Simulation summary

As measured, Si0.5Ge0.5 (alloy, amorphous) has an optical gap of 1.43 eV (film, hydrogenated a-Si,Ge:H, about 50 at.% Ge, magnetron sputtered, Tauc plot). With HSE, we obtain for Ru substituting for Si in zinc-blende SiGe [F-43m] (1 in 16) a calculated maximum bandgap in the neighbourhood of the Fermi energy of 1.172 eV and a calculated energy separation between the highest filled and lowest empty states of 1.172 eV.
With r2SCAN+D4, we obtain for BaMgSi [Pnma, #62] a calculated maximum bandgap in the neighbourhood of the Fermi energy of 0.283 eV and a calculated energy separation between the highest filled and lowest empty states of 0.283 eV.
Calculations on neutral In on the Ga site (In(Ga)) in In₂Ga₂SnO₈ [C2/m, #12] (periodic cell with 39 atoms) with SCAN0 yield a calculated maximum bandgap in the neighbourhood of the Fermi energy of 4.340 eV and a calculated energy separation between the highest filled and lowest empty states of 4.340 eV.
Calculations on Rb₂CuAuCl₆ [I4/mmm, #139] with ωB97X (remark: doubtful) yield a calculated maximum bandgap in the neighbourhood of the Fermi energy of 5.583 eV and a calculated energy separation between the highest filled and lowest empty states of 5.583 eV.
Calculations on Ag₂CuVTe₄ [P4̄2m, #111] with DSH yield a calculated maximum bandgap in the neighbourhood of the Fermi energy of 1.326 eV and a calculated energy separation between the highest filled and lowest empty states of 1.326 eV.
With r2SCAN50+SOC, we obtain for CdZn₇S₆Te₂ [Cm, #8] a calculated maximum bandgap in the neighbourhood of the Fermi energy of 4.137 eV and a calculated energy separation between the highest filled and lowest empty states of 4.137 eV.
Calculations on SrReO₃ [C2/m, #12] with r²SCAN yield a calculated maximum bandgap in the neighbourhood of the Fermi energy of 0.915 eV and a calculated energy separation between the highest filled and lowest empty states of 0.915 eV.
Experiment gives Cu3Nb2O8 (P-1) a band gap of 2.5 eV (film, 145 nm, 295 K, UV-vis absorption edge). With r2SCAN+D3(BJ), we obtain for a Ti atom occupying a Nb lattice site (Ti(Nb)) in Cu₃Nb₂O₈ [P1̄, #2] (on 1 of 4 sublattice sites) (remark: not the ground state) a calculated maximum bandgap in the neighbourhood of the Fermi energy of 0.985 eV and a calculated energy separation between the highest filled and lowest empty states of 0.249 eV.